First-principles data

monoclinic Al5PAs2Sb2 (Cm) was studied in DFT (PBE), where its lattice constant a equals 13.76 Å, its lattice constant b equals 4.156 Å and its lattice constant c equals 10.19 Å.
Within PET-OMat-S (machine-learned potential), orthorhombic PdNiSn2 (Pmn2_1) is found to have an energy of formation of -0.33 eV/atom.
orthorhombic ZrPtSi2 (100) (Pmn2_1) (4.1 Å thick film) was studied in BLYP, where its computed band gap equals 0.00 eV.
Within DFT (r2SCAN), rhombohedral CdSnAs2 (R-3m) is found to have a density of states within about 0.4 eV of the Fermi level of 0.485 states/eV per atom.
Within hybrid DFT (HSE06), a freestanding sheet of monoclinic WMoS4 (Cm) (number of layers: 1) is found to have a computed smallest direct gap of 2.385 eV. Experimentally, bulk WMoS4 (alloy, P63/mmc) has a smallest direct gap of 1.85 eV (photoluminescence).
Within HSE06@PBE, rhombohedral InS (R3m) is found to have a computed band gap of 1.32 eV. Experimentally, InS (β, orthorhombic, Pnnm) has a band gap of 2.07 eV (indirect).
A neutral missing Se atom (v_Se) (site 4 of 7) in trigonal W3MoSSe7 (P3m1) (36-atom host supercell, chemical potentials taken from the elemental phases) was studied in PBE+D3(BJ), where its defect formation energy equals 3.08 eV.
Within MACE-MPA-0 (machine-learned potential), In substituting for Ge in Sn2GeSiO8 (P2) (1 in 4) is found to have a substitution energy of 1.56 eV.
Within DFT (PBE), N replacing O (N_O) (site 2 of 4) in monoclinic CdZnW2O8 (P2) (12.5% N-doped) is found to have a lattice constant a of 4.961 Å, a lattice constant b of 6.045 Å, a lattice constant c of 5.103 Å, a mean distance from the doped site to its 4 nearest neighbours of 2.233 Å and a change in volume per atom of 3.205 %.
Within DFT (PBE), a neutral Cu vacancy in Co2Cu (I4/mmm) (27-atom cell) is found to have a mean outward shift of the defect site's first shell of neighbours of -0.018 Å and a largest shift of a host atom of 0.041 Å.
Within HSE06+D3(BJ), a (110) film of BAs (about 14 Å thick) is found to have a computed band gap of 1.03 eV.
Within DFT (PBE), Hg replacing Al (Hg_Al) in 2H-CuAlO2 (1/8 substitution) is found to have a lattice constant a of 2.971 Å, a lattice constant c of 11.43 Å, a mean distance from the doped site to its 6 nearest neighbours of 2.210 Å and a change in volume per atom of 6.464 %.